Within revPBE, InCo2Sb in P-6m2, No. 187 is found to have a net magnetization of 0.4 μ_B/atom.
SeS2 in C2, No. 5 (ε_biax = +2% in the (010) plane) was studied in r2SCAN+rVV10, where its volume equals 26 Å³/atom.
GaAlAsSb in Pmm2, No. 25 ((001) biaxial strain, ε_∥ = -3%, ε_⊥ = 0) was studied in GGA-PBE, where its lowest Γ-point phonon frequency excluding acoustic modes (imaginary reported as negative) equals 59.30 cm⁻¹.
CdHfMoO6 in P312, No. 149 was studied in PET-MAD-S 1.6 (machine-learned potential), where its elastic stiffness coefficient c44 equals 32.73 GPa, its ν (Hill average) equals 0.338, its polycrystalline longitudinal elastic wave velocity v_l equals 5.171 km s⁻¹, its transverse acoustic velocity v_T in polycrystalline form equals 2.560 km s⁻¹ and its elastic Debye temperature θ_D equals 366.3 K.
Pb2GeS3 in P-3m1 was studied in SevenNet-l3i5 (machine-learned potential), where its formation energy per atom equals -0.4 eV/atom.
In2SbP in P-4m2 was studied in WC, where its lowest Γ-point phonon frequency excluding acoustic modes (imaginary reported as negative) equals 45.73 cm⁻¹.
Within GGA-PBEsol, GeSi3O8 in Immm, No. 71 is found to have a reciprocal of the direction-averaged inverse hole effective mass of 1.254 mₑ.
BiRu2AsO6 in R3, No. 146 (at p = 12 GPa) was studied in GGA-PBEsol, where its volume equals 11 Å³/atom.
Within PET-OMat-S (machine-learned potential), TaNbC in P-3m1, No. 164 (ε_biax = +0.75% in the (11-20) plane) is found to have an E(ε) − E(0) of 2.366 meV/atom and an average in-plane stress (tensile positive) of 3.444 GPa.
Within GGA-PBEsol, Mg2GeSiO6 in R3 (+1% biaxial strain in the (0001) plane) is found to have a volume of 10 Å³/atom.
Within rev-vdW-DF2, 1T-PtS2 is found to have a calculated band gap of 0.2 eV. Experiment gives it a band gap of 0.7 eV (powder, quoted from Hulliger).
Within DFT-LDA, NiBr2 in P42/mnm, No. 136 (remark: doubtful: it includes the strain energy of another functional's geometry) is found to have a formation energy per atom of -0.6 eV/atom. Experimentally, NiBr2 (R-3m) has a formation enthalpy of -212.1 kJ/mol, or -0.7328 eV/atom (298 K).
CdCoO2 in R3m, No. 160 was studied in MACE-MPA-0 (machine-learned potential) (remark: not the ground state), where its volume equals 14 Å³/atom.
Within HSEsol, a two-dimensional structure of Hf3S5Te is found to have a VBM depth below vacuum of 5.5 eV.
GaBSb2 in C2/m, No. 12 was studied in r²SCAN (remark: doubtful), where its average electron speed at the Fermi level equals 10.70 10⁵ m/s.
beta-Ag3VO4 (at p = 4 GPa) was studied in AM05, where its volume equals 14 Å³/atom. In experiments on Ag3VO4 (C2/c) at ambient pressure, the volume is 14.58 Å³/atom (100 K, diffraction).
Within rev-vdW-DF2, Zr2TiS6 in C2/m, No. 12 is found to have a reciprocal of the direction-averaged inverse hole effective mass of 0.625 mₑ.
Within GGA-PBEsol, A15 Nb3Ir is found to have a density of states within about 0.2 eV of the Fermi energy of 0.672 states/eV per atom.
Within MACE-MPA-0 (machine-learned potential), Sc2Ti2O7 in C2/m is found to have a volume of 14 Å³/atom.
Within DFT-LDA, CoMnAs2 in Pmn21, No. 31 (at p = 12 GPa) is found to have a density of states within about 0.2 eV of the Fermi energy of 0.792 states/eV per atom, a degree of spin polarisation around E_F of -55.22 % and a largest single-site spin moment (m_max) of 0.954 Bohr magnetons.
Within GGA-PBEsol, Pb2HfTiO6 in P4mm, No. 99 (remark: doubtful) is found to have an electron band mass of 0.48 mₑ.
Within GGA-PBEsol, Cr5FeSe3Te3 in P3m1, No. 156 (ε_biax = -0.5% in the (0001) plane) is found to have a net magnetization of 1.5 μ_B/atom.
Within MACE-MPA-0 (machine-learned potential), Ta3Nb3C2S4 in P-3m1, No. 164 (remark: without LO-TO splitting) is found to have a highest optical phonon frequency at Γ of 571 cm⁻¹.
HfSn3O8 in P-4m2, No. 115 was studied in GGA-PBE (remark: doubtful: it includes the strain energy of another functional's geometry), where its formation energy per atom equals -1.9 eV/atom.